Computed values

zinc-blende BP (space group F-43m, no. 216) (under biaxial strain of +3% in the (001) plane) was studied in DFT-PBEsol, where its longitudinal acoustic velocity (polycrystalline average) equals 10.95 km s⁻¹, its speed of sound (shear waves, polycrystal) equals 7.277 km s⁻¹ and its Debye characteristic temperature from elastic data equals 1033 K. Experimentally, unstrained BP (F-43m) has a Debye temperature of 950 K (calorimetric, T→0 limit from published cryogenic heat capacities).

2H-SiC (space group P6_3mc, no. 186) (under biaxial strain of +0.5% in the (10-10) plane) was studied in DFT-PBEsol, where its longitudinal acoustic velocity (polycrystalline average) equals 12.00 km s⁻¹, its speed of sound (shear waves, polycrystal) equals 7.591 km s⁻¹ and its Debye characteristic temperature from elastic data equals 1138 K. As measured, unstrained SiC (phase not stated) has a longitudinal speed of sound of 11.94 km/s (ceramic, sintered, 3.16 g/cm3), a transverse speed of sound of 7485 m/s (ceramic) and a Debye temperature of 1150 K (300 K).

Within PET-OMAD-S (machine-learned potential), cubic KTaO3 is found to have a longitudinal acoustic velocity (polycrystalline average) of 7.081 km s⁻¹, a speed of sound (shear waves, polycrystal) of 4.129 km s⁻¹ and a Debye characteristic temperature from elastic data of 585.0 K. Experimentally, it has a Debye temperature of 594 K (cubic perovskite, from elastic constants).

CaF2 (space group Fm-3m, no. 225) (P = 8 GPa) was studied in PET-OMAD-S (machine-learned potential), where its longitudinal acoustic velocity (polycrystalline average) equals 7.249 km s⁻¹, its speed of sound (shear waves, polycrystal) equals 3.798 km s⁻¹ and its Debye characteristic temperature from elastic data equals 548.4 K. Measurements on CaF2 (Fm-3m) at ambient pressure find a longitudinal speed of sound of 6.679 km/s (295.5 K, Hill average of single-crystal constants), a transverse speed of sound of 3.67 km/s (295.5 K, Hill average of single-crystal constants) and a Debye temperature of 474 K (representative value).

Within DFT-PBEsol, Li2CN2 (space group I4/mmm) (+2% uniaxial strain along [001]) is found to have a longitudinal acoustic velocity (polycrystalline average) of 6.949 km s⁻¹, a speed of sound (shear waves, polycrystal) of 3.417 km s⁻¹ and a Debye characteristic temperature from elastic data of 503.9 K.

Within PET-OMAD-S (machine-learned potential), CsCl-type MgRh (space group Pm-3m) is found to have a longitudinal acoustic velocity (polycrystalline average) of 5.330 km s⁻¹, a speed of sound (shear waves, polycrystal) of 2.945 km s⁻¹ and a Debye characteristic temperature from elastic data of 399.5 K.

Within PET-OMAD-S (machine-learned potential), CuAl3 (space group Pm-3m, no. 221) is found to have a longitudinal acoustic velocity (polycrystalline average) of 5.638 km s⁻¹, a speed of sound (shear waves, polycrystal) of 2.878 km s⁻¹ and a Debye characteristic temperature from elastic data of 391.8 K.

B2 TiRu was studied in PET-OMAD-S (machine-learned potential), where its longitudinal acoustic velocity (polycrystalline average) equals 6.260 km s⁻¹, its speed of sound (shear waves, polycrystal) equals 3.429 km s⁻¹ and its Debye characteristic temperature from elastic data equals 471.1 K.

Within DFT-PBEsol, AlB3N4 (space group P-4m2, no. 115) (under biaxial strain of -2.25% in the (100) plane) is found to have a longitudinal acoustic velocity (polycrystalline average) of 14.06 km s⁻¹, a speed of sound (shear waves, polycrystal) of 8.457 km s⁻¹ and a Debye characteristic temperature from elastic data of 1481 K.

Within DFT-PBEsol, ordered Mg0.75Zn0.25O (space group Pm-3m, no. 221) (under biaxial strain of -1% in the (001) plane) is found to have a longitudinal acoustic velocity (polycrystalline average) of 8.528 km s⁻¹, a speed of sound (shear waves, polycrystal) of 5.044 km s⁻¹ and a Debye characteristic temperature from elastic data of 789.9 K.

half-Heusler ScNiSb was studied in PET-OMAD-S (machine-learned potential), where its longitudinal acoustic velocity (polycrystalline average) equals 5.310 km s⁻¹, its speed of sound (shear waves, polycrystal) equals 3.039 km s⁻¹ and its Debye characteristic temperature from elastic data equals 381.2 K.

ordered MgTe0.5Se0.5 (space group Cm, no. 8) was studied in DFT-PBEsol, where its longitudinal acoustic velocity (polycrystalline average) equals 4.006 km s⁻¹, its speed of sound (shear waves, polycrystal) equals 1.861 km s⁻¹ and its Debye characteristic temperature from elastic data equals 201.8 K.

Within DFT-PBEsol, ordered In0.5Al0.5P (space group P3m1, no. 156) (under biaxial strain of -1.5% in the (0001) plane) is found to have a longitudinal acoustic velocity (polycrystalline average) of 5.901 km s⁻¹, a speed of sound (shear waves, polycrystal) of 3.127 km s⁻¹ and a Debye characteristic temperature from elastic data of 369.8 K.

Within MACE-MPA-0 (machine-learned potential), K3OI (space group Pm-3m, no. 221) is found to have a longitudinal acoustic velocity (polycrystalline average) of 3.475 km s⁻¹, a speed of sound (shear waves, polycrystal) of 2.020 km s⁻¹ and a Debye characteristic temperature from elastic data of 210.3 K.

Within PET-OMAD-S (machine-learned potential), rock-salt NaBr (space group Fm-3m, no. 225) (P = 4 GPa) is found to have a longitudinal acoustic velocity (polycrystalline average) of 4.016 km s⁻¹, a speed of sound (shear waves, polycrystal) of 2.117 km s⁻¹ and a Debye characteristic temperature from elastic data of 248.6 K. In experiments on NaBr (Fm-3m) at ambient pressure, the longitudinal speed of sound is 3.284 km/s (298 K) and the transverse speed of sound is 1.885 km/s (298 K). In experiments on NaBr (cubic, Fm-3m) at ambient pressure, the Debye temperature is 225 K (single crystal).

B1 RbCl was studied in PET-OMAD-S (machine-learned potential), where its longitudinal acoustic velocity (polycrystalline average) equals 3.099 km s⁻¹, its speed of sound (shear waves, polycrystal) equals 1.713 km s⁻¹ and its Debye characteristic temperature from elastic data equals 173.7 K. Experiment gives RbCl (Fm-3m) a longitudinal speed of sound of 3.056 km/s (rock salt, 295 K, Hill average from single-crystal stiffnesses, ultrasonic pulse), a transverse speed of sound of 1.62 km/s (B1, polycrystal) and a Debye temperature of 165 K.

Within PET-OMAD-S (machine-learned potential), CsCl-type CoAl (P = 9 GPa) is found to have a longitudinal acoustic velocity (polycrystalline average) of 7.730 km s⁻¹, a speed of sound (shear waves, polycrystal) of 4.467 km s⁻¹ and a Debye characteristic temperature from elastic data of 669.2 K. Experiment gives CoAl (Pm-3m) at ambient pressure a Debye temperature of 630 K (calorimetric, adiabatic low-temperature calorimetry).

Within DFT-PBEsol, MgScB4 (space group Pmmm, no. 47) is found to have a longitudinal acoustic velocity (polycrystalline average) of 11.10 km s⁻¹, a speed of sound (shear waves, polycrystal) of 7.164 km s⁻¹ and a Debye characteristic temperature from elastic data of 1100 K.

TiNbH4 (space group P4/mmm, no. 123) was studied in DFT-PBEsol, where its longitudinal acoustic velocity (polycrystalline average) equals 6.710 km s⁻¹, its speed of sound (shear waves, polycrystal) equals 3.226 km s⁻¹ and its Debye characteristic temperature from elastic data equals 555.9 K.

ZnSiN2 (space group R-3m, no. 166) (uniaxially strained by +3% along [1-100]) was studied in DFT-PBEsol, where its longitudinal acoustic velocity (polycrystalline average) equals 8.177 km s⁻¹, its speed of sound (shear waves, polycrystal) equals 4.497 km s⁻¹ and its Debye characteristic temperature from elastic data equals 726.0 K.

PdRh (space group P4/mmm, no. 123) was studied in DFT-PBEsol, where its longitudinal acoustic velocity (polycrystalline average) equals 5.576 km s⁻¹, its speed of sound (shear waves, polycrystal) equals 2.884 km s⁻¹ and its Debye characteristic temperature from elastic data equals 398.8 K.

Within PET-OMAD-S (machine-learned potential), c-BN (P = 5 GPa) is found to have a longitudinal acoustic velocity (polycrystalline average) of 15.36 km s⁻¹, a speed of sound (shear waves, polycrystal) of 9.809 km s⁻¹ and a Debye characteristic temperature from elastic data of 1789 K. When BN (zinc blende, F-43m) at ambient pressure is measured, the transverse speed of sound is 10780 m/s, or 10.78 km/s (average calculated from measured elastic moduli). When BN (zincblende, F-43m) at ambient pressure is measured, the longitudinal speed of sound is 16420 m/s (orientational average, from measured elastic moduli) and the Debye temperature is 1700 K.

Within PET-OMAD-S (machine-learned potential), rock-salt TaC (space group Fm-3m) (at 6 GPa) is found to have a longitudinal acoustic velocity (polycrystalline average) of 6.059 km s⁻¹, a speed of sound (shear waves, polycrystal) of 3.300 km s⁻¹ and a Debye characteristic temperature from elastic data of 496.7 K. Measurements on TaC (NaCl type, Fm-3m) at ambient pressure find a Debye temperature of 459 K (298 K, diffraction, X-ray Debye-Waller factors).

Ba3Al3Si2GeH3 (space group R3, no. 146) was studied in DFT-PBEsol, where its longitudinal acoustic velocity (polycrystalline average) equals 5.032 km s⁻¹, its speed of sound (shear waves, polycrystal) equals 3.110 km s⁻¹ and its Debye characteristic temperature from elastic data equals 373.6 K.

Within PET-OMAD-S (machine-learned potential), rock-salt KBr (space group Fm-3m) is found to have a longitudinal acoustic velocity (polycrystalline average) of 3.001 km s⁻¹, a speed of sound (shear waves, polycrystal) of 1.670 km s⁻¹ and a Debye characteristic temperature from elastic data of 169.1 K. Experiment gives it a longitudinal speed of sound of 3.08 km/s (298 K), a transverse speed of sound of 1.7 km/s (at 298 K) and a Debye temperature of 174 K (near absolute zero).

zinc-blende ZnSe (space group F-43m) (+2% biaxial strain in the (110) plane) was studied in DFT-PBEsol, where its longitudinal acoustic velocity (polycrystalline average) equals 4.297 km s⁻¹, its speed of sound (shear waves, polycrystal) equals 2.334 km s⁻¹ and its Debye characteristic temperature from elastic data equals 273.1 K. As measured, unstrained ZnSe (F-43m) has a longitudinal speed of sound of 4.27 km/s (298 K) and a transverse speed of sound of 2.46 km/s. As measured, unstrained ZnSe (sphalerite, F-43m) has a Debye temperature of 278 K (0 K).

Within DFT-PBE, B2 RhAl is found to have a longitudinal acoustic velocity (polycrystalline average) of 6.306 km s⁻¹, a speed of sound (shear waves, polycrystal) of 3.377 km s⁻¹ and a Debye characteristic temperature from elastic data of 471.1 K.

MgHg (space group Pm-3m) was studied in PET-OMAD-S (machine-learned potential), where its longitudinal acoustic velocity (polycrystalline average) equals 2.803 km s⁻¹, its speed of sound (shear waves, polycrystal) equals 1.277 km s⁻¹ and its Debye characteristic temperature from elastic data equals 157.2 K.

TiV2B6 (space group R-3m) was studied in DFT-PBEsol, where its longitudinal acoustic velocity (polycrystalline average) equals 11.26 km s⁻¹, its speed of sound (shear waves, polycrystal) equals 7.229 km s⁻¹ and its Debye characteristic temperature from elastic data equals 1188 K.

ordered Al0.75Ga0.25Sb (space group P-43m, no. 215) was studied in PET-OMAD-S (machine-learned potential), where its longitudinal acoustic velocity (polycrystalline average) equals 4.322 km s⁻¹, its speed of sound (shear waves, polycrystal) equals 2.503 km s⁻¹ and its Debye characteristic temperature from elastic data equals 269.2 K.

Within DFT-PBEsol, ordered YCd0.25Hg0.75 (space group Im-3m, no. 229) is found to have a longitudinal acoustic velocity (polycrystalline average) of 3.469 km s⁻¹, a speed of sound (shear waves, polycrystal) of 1.748 km s⁻¹ and a Debye characteristic temperature from elastic data of 200.3 K.

Within DFT-PBEsol, α-Li2O is found to have a longitudinal acoustic velocity (polycrystalline average) of 9.294 km s⁻¹, a speed of sound (shear waves, polycrystal) of 5.873 km s⁻¹ and a Debye characteristic temperature from elastic data of 961.5 K.